First-principles data

CdZn3Se3Te (space group #156) was studied in DD-RSH-CAM, where its calculated minimum vertical band gap equals 1.788 eV.

NaTaN2 (space group R-3m) was studied in HSE06@PBE, where its calculated minimum vertical band gap equals 3.167 eV.

BiSbTe5 (space group #8) (-3% uniaxial strain along [010]) was studied in rVV10, where its calculated minimum vertical band gap equals 0.560 eV.

zinc blende ZnTe (-2.4% uniaxial strain along [110]) was studied in DFT (PBEsol), where its calculated minimum vertical band gap equals 1.172 eV. As measured, unstrained ZnTe (F-43m) has a band gap of 2.26 eV.

Within r²SCAN+rVV10, Cd2Zn3STe4 (space group R3m) is found to have a calculated minimum vertical band gap of 0.577 eV.

Within HISS, magnesium metastannate (space group #12) is found to have a calculated minimum vertical band gap of 5.041 eV.

yttrium(III) selenide (space group #15) was studied in GAM, where its calculated minimum vertical band gap equals 1.468 eV.

Within LC-ωPBE, Ra2ZrSnO6 (space group #225) (+2% biaxial strain in the (001) plane, other dimensions held) is found to have a calculated minimum vertical band gap of 10.71 eV.